Simulation summary

We ran SevenNet-l3i5 (machine-learned potential) on cubic Co$_3$VN (space group Pm$\bar{3}$m) and found that its longitudinal sound velocity v$_l$ (polycrystalline) is 6.219 km/s, its polycrystalline shear wave velocity is 2.850 km/s and its elastic Debye temperature θ$_D$ is 440.8 K.

We ran MACE-MPA-0 (machine-learned potential) on PtNiSi (space group I-4m2) and found that its longitudinal sound velocity v$_l$ (polycrystalline) is 4.671 km/s, its polycrystalline shear wave velocity is 2.144 km/s and its elastic Debye temperature θ$_D$ is 297.6 K.

When NiTaO4 (space group Cmmm) is calculated with PBE, the longitudinal sound velocity v$_l$ (polycrystalline) is 5.583 km/s, the polycrystalline shear wave velocity is 3.135 km/s and the elastic Debye temperature θ$_D$ is 467.3 K.

We ran PET-OMat-S (machine-learned potential) on cubic perovskite TiPbO$_3$ and found that its longitudinal sound velocity v$_l$ (polycrystalline) is 5.998 km/s, its polycrystalline shear wave velocity is 3.334 km/s and its elastic Debye temperature θ$_D$ is 476.0 K. As measured, TiPbO3 (P4mm) has a Debye temperature of 337 K (polycrystal, calorimetric, specific heat).

We ran PET-OMAD-S (machine-learned potential) on cubic Ga$_2$RhRu (space group Fm$\bar{3}$m) (same cell size and shape as RuCoGa$_2$) and found that its longitudinal sound velocity v$_l$ (polycrystalline) is 6.266 km/s, its polycrystalline shear wave velocity is 3.281 km/s and its elastic Debye temperature θ$_D$ is 471.5 K.

When L12 Pd$_3$Fe (space group Pm$\bar{3}$m) is calculated with MACE-MPA-0 (machine-learned potential), the longitudinal sound velocity v$_l$ (polycrystalline) is 5.145 km/s, the polycrystalline shear wave velocity is 2.763 km/s and the elastic Debye temperature θ$_D$ is 374.1 K.

We ran PBE on GaAlB2N4 (space group Pm) and found that its longitudinal sound velocity v$_l$ (polycrystalline) is 9.837 km/s, its polycrystalline shear wave velocity is 5.557 km/s and its elastic Debye temperature θ$_D$ is 899.5 K.

When CsCl-type IrGa (space group Pm-3m) (on the lattice of IrAl) is calculated with PW91 (remark: doubtful: differences from other cells or methods may come from unequal k-meshes, smearings or other settings), the longitudinal sound velocity v$_l$ (polycrystalline) is 5.117 km/s, the polycrystalline shear wave velocity is 2.357 km/s and the elastic Debye temperature θ$_D$ is 329.9 K.

We ran PBE on rock-salt SnSe (space group Fm$\bar{3}$m) and found that its longitudinal sound velocity v$_l$ (polycrystalline) is 3.832 km/s, its polycrystalline shear wave velocity is 2.205 km/s and its elastic Debye temperature θ$_D$ is 240.5 K. When SnSe (Pnma) is measured, the transverse speed of sound is 1250 m/s (ultrasonic pulse echo) and the Debye temperature is 141 K (from elastic constants, ultrasonic pulse echo). When SnSe (α, Pnma) is measured, the longitudinal speed of sound is 2717 m/s.

We ran PBEsol on tetragonal PtMn (space group P4/mmm) (remark: not the ground state) and found that its longitudinal sound velocity v$_l$ (polycrystalline) is 4.379 km/s, its polycrystalline shear wave velocity is 2.288 km/s and its elastic Debye temperature θ$_D$ is 313.3 K.

We ran SevenNet-l3i5 (machine-learned potential) on cubic GaCr$_4$Se$_8$ (space group F$\bar{4}$3m) and found that its longitudinal sound velocity v$_l$ (polycrystalline) is 3.828 km/s, its polycrystalline shear wave velocity is 2.059 km/s and its elastic Debye temperature θ$_D$ is 245.0 K.

We ran Stillinger-Weber (force field) on cubic ordered Zn$_{0.25}$Cd$_{0.75}$S (space group P$\bar{4}$3m) and found that its longitudinal sound velocity v$_l$ (polycrystalline) is 4.978 km/s, its polycrystalline shear wave velocity is 2.870 km/s and its elastic Debye temperature θ$_D$ is 331.0 K.